Simulation summary

| formula | space group | system | functional | remark | result | observed |
|---|---|---|---|---|---|---|
| Ba$_3$Ti$_2$SnO$_9$ | P-3m1 | - | PET-OMAD-S (machine-learned potential) | - | mean atomic volume 13.0 Å3/atom | - |
| ordered AgIn$_{0.5}$Ga$_{0.5}$Te$_2$ | I-42m | - | HISS | - | theoretical energy band gap 0.97 eV | AgIn0.5Ga0.5Te2 (alloy, I-42d): band gap = 1.16 eV (film, 295 K, optical absorption edge) |
| BeCdZn$_2$S$_4$ | R3m | (0001) biaxial strain, ε = +1.5% | GGA-PBEsol | - | ε(0) 9.4 | - |
| Mn6N | P-31m | +1.6% biaxial strain in the (0001) plane, other dimensions held | GGA-PBEsol | - | lowest optical phonon frequency at Γ (imaginary shown as negative) 178.8 cm^-1 | - |
| 2H-tin disulfide | P-3m1 | - | r²SCAN+D3(BJ) | - | lowest optical phonon frequency at Γ (imaginary shown as negative) 209.0 cm^-1; lattice thermal conductivity at 300 K, averaged over x, y and z 11.80 W/m·K; basal-plane (⊥ c) lattice thermal conductivity at T = 300 K 16.44 W/m·K; c-axis lattice thermal conductivity at 300 K 2.531 W/m·K; κ$_l$,avg (300 K, no isotope scattering) 12.06 W/m·K | SnS2 (P-3m1): thermal conductivity = 3.45 W/(m K) (nanostructure, 16 nm, in the basal plane, 295 K, microfabricated thermoelectric measurement platform) |
| YAgSeS | P3m1 | - | SevenNet-0 (machine-learned potential) | - | mean atomic volume 25.2 Å3/atom | - |
| ordered Sn$_{0.2}$Ge$_{0.8}$ | R3m | uniaxial [0001] strain of +1.6% | GFN1-xTB (tight binding) | - | mean atomic volume 26.0 Å3/atom | - |
| VO2 | P63/mmc | - | rVV10 | - | mean atomic volume 10.6 Å3/atom | VO2 (P21/c): volume = 9.79 Å³/atom (diffraction) |
| Pb3GeO8 | R-3 | - | MACE-MPA-0 (machine-learned potential) | - | mean atomic volume 12.3 Å3/atom | - |
| Ag2HgSe4 | I41/a | - | r²SCAN+SOC | - | mean atomic volume 23.6 Å3/atom | - |
| CaPd2 | Imma | - | HSE | - | lowest optical phonon frequency at Γ (imaginary shown as negative) 45.29 cm^-1 | - |
| ordered RbAgSe$_{0.5}$Te$_{0.5}$ | P-6m2 | - | PET-MAD-S 1.6 (machine-learned potential) | - | bulk modulus B$_0$ 28 GPa | - |
| wurtzite CdSe | P63mc | -1% biaxial strain in the (10-10) plane | Stillinger-Weber (force field) | - | mean atomic volume 27.3 Å3/atom | unstrained CdSe (P63mc): volume = 28.05 Å³/atom (diffraction) |
| SrAgGe3 | I4mm | - | HISS | doubtful: differences from other cells or methods may come from unequal k-meshes, smearings or other settings; without LO-TO splitting | ω$_{max}$(Γ) 226 cm^-1 | - |
| Sc$_2$NS | P6$_3$/mmc | - | HSE | - | theoretical energy band gap 0.00 eV | - |
| Sr2As2O2Se3 | C2/m | - | GGA-PBEsol | - | theoretical energy band gap 0.84 eV | - |
| VNiSi | Imma | - | HISS | - | mean atomic volume 11.3 Å3/atom | - |
| ZrTiPd | P4/nmm | - | GGA-PBEsol | without LO-TO splitting | ω$_{max}$(Γ) 294 cm^-1 | - |
| SrIrAl$_4$Si$_2$ | P4/mmm | - | r²SCAN-L | - | mean atomic volume 18.4 Å3/atom | - |
| AlBN$_2$ | Cm | - | PBEsol on HSE06 bands + SOC | - | directionally averaged electron mobility at 300 K 40.36 cm²/Vs; mean electron mobility in the plane of strain at 300 K 28.63 cm²/Vs; electron mobility perpendicular to the strained plane at 300 K 63.80 cm²/Vs | - |
| Cs2MgCdAs2 | P-4m2 | - | PBEsol on HSE06 bands + SOC | - | directionally averaged electron mobility at 300 K 263.8 cm²/Vs; μ$_e$,ab (300 K) 318.7 cm²/Vs; electron mobility μ$_e$ in the c direction at 300 K 154.0 cm²/Vs; direction-averaged hole drift mobility at 300 K 38.64 cm²/Vs; hole mobility perpendicular to the c axis at 300 K 54.21 cm²/Vs; c-axis hole mobility at 300 K 7.497 cm²/Vs | - |
| GeS2 | I4/mcm | - | r²SCAN | - | formation energy per atom 0.04 eV atom⁻¹ | GeS2 (P21/c): formation enthalpy = -125 kJ/mol, or -0.431 eV per atom (at 298 K, by fluorine bomb calorimetry) |
| ordered Cd$_{0.5}$Hg$_{0.25}$Zn$_{0.25}$S | R3m | uniaxial [1-100] strain of +3% | Stillinger-Weber (force field) | - | mean atomic volume 23.8 Å3/atom | - |
| Cs$_2$Al$_2$As$_2$S | C2/m | 2 GPa | GGA-PBEsol | - | theoretical smallest direct gap 1.727 eV | - |
| BaTiTa$_2$O$_8$ | C2/m | - | HSE | - | calculated density 5.496 g/cm^3; ⟨d$_{NN}$⟩ 1.919 Å; length of lattice vector a 9.163 Å; cell parameter along the b axis 5.854 Å; cell length c 7.606 Å; β (conventional cell) 91.01 ° | - |
| V$_4$AlC$_2$P | P-6m2 | - | GGA-PBEsol | - | formation energy per atom -0.70 eV atom⁻¹ | - |
| copper gallium sulfide | P6$_3$/mmc | - | GGA-PBEsol | - | bulk modulus B$_0$ 77 GPa | CuGaS2 (chalcopyrite, I-42d): bulk modulus = 94 GPa |
| MgAlIn2 | I-4m2 | -1.5% biaxial strain in the (001) plane | r²SCAN | - | theoretical energy band gap 0.00 eV | - |
| Y3ScC2Se2 | P3m1 | - | GGA-PBEsol | - | elastic stiffness constant C$_{33}$ 222.4 GPa; elastic stiffness constant C$_{44}$ 78.48 GPa; Poisson's ratio (Voigt–Reuss–Hill average) 0.227; longitudinal sound speed in the polycrystalline material 6.131 km s⁻¹; aggregate shear-wave velocity V$_S$ 3.646 km s⁻¹; Debye temperature Θ$_D$ from the average sound velocity 452.7 K | - |
| MgCuSi | P4/nmm | - | r²SCAN | - | formation energy per atom -0.16 eV atom⁻¹ | - |
| WPt | Pmma | - | PET-OMAD-S (machine-learned potential) | - | formation energy per atom -0.26 eV atom⁻¹ | - |
| Ba$_2$AgO$_4$ | I4/mmm | - | SevenNet-l3i5 (machine-learned potential) | - | lowest optical phonon frequency at Γ (imaginary shown as negative) 66.30 cm^-1 | - |